Benchmark for Sr5Zr3F22 (P21212)

Volume: calculated: r2SCAN 13.5 Å³/atom | expt.: 13.49 Å³/atom (diffraction)